DFT results

When CsCl-type MgRh (Pm-3m) is calculated with GGA-PBEsol, the lowest principal resistivity ρ_min at 300 K (phonon scattering only) is 5.09 uOhm cm, the electrical resistivity anisotropy ratio (max/min) is 1.00 and the line resistivity at 8 nm linewidth and 300 K (square cross-section) is 13.2 uOhm cm.
When monoclinic ordered Mg0.5Zn0.5O2 (#10) is calculated with r2SCAN meta-GGA, the V/N is 10 Å³/atom.
We ran r2SCAN+rVV10 on Sn3PI3 (R3m) and found that its mass density is 4.98 g/cc, its formation energy ΔEcp relative to the most competing phases is 123 meV per atom and its cohesion energy is 2.85 eV atom⁻¹.
We ran r2SCAN meta-GGA on hexagonal gadolinium fluoride (#176) and found that its E_form is -4.4 eV atom⁻¹. In the lab, GdF3 (Pnma) shows a formation enthalpy of -1699 kJ/mol (298.15 K, calorimetry).
When hexagonal KBaSb (#189) is calculated with HSE06 hybrid DFT, the magnetization M is 0.0 μB/atom.
We ran GGA-PBEsol on SnSiF6 (P1) and found that its electronic part of the relative permittivity (εel) is 2.57, its lowest zone-center optical phonon frequency is 66 cm-1, its highest Γ-point phonon frequency including LO–TO splitting is 815 cm-1 and its average frequency of the IR-active modes is 76 cm-1.
We ran r2SCAN+rVV10 with independent particles and HSE06's gap, at 589 nm on monoclinic Cs4ZrTe3Se (#11) and found that its birefringence Δn at 589 nm for a photon energy below the direct gap is 0.112 and its n at 589 nm (for ħω < direct Eg) is 2.33.
We ran r2SCAN meta-GGA on Sr8Al12O21Te2 (Cm) and found that its calculated Kane energy at the minimum direct band gap is 0.22 eV.
We ran DFT-LDA on orthorhombic MgTeO4 (#65) (compare: structure) and found that its calculated Kohn–Sham gap in the local-density approximation (LDA) is 0.96 eV.
We ran r2SCAN meta-GGA on triclinic Mg3NbO4N (#1) and found that its mass density is 4.14 g/cc and its cohesion energy is 5.61 eV atom⁻¹.
We ran r2SCAN+rVV10, harmonic on hexagonal TlScS2 (#194) (element: Tl) and found that its lowest Γ-point optical phonon wavenumber from vdW-corrected r2SCAN (negative values denote imaginary modes) is 29 cm-1, its r2SCAN frequency of the highest-lying Γ phonon before the LO-TO correction is 378 cm-1, its lowest r2SCAN vibrational frequency among modes that double the unit cell (negative for an imaginary mode) is 19 cm-1, its r2SCAN most negative phonon frequency (0 if no imaginary modes) is 0 cm-1, its highest r2SCAN phonon frequency is 378 cm-1 and its r²SCAN mean phonon frequency is 171 cm-1.
When antifluorite dirhodium phosphide is calculated with derived from r2SCAN and from Eliashberg theory (on PBEsol's linear response), the μ₀H_c(0 K) is 0 mT.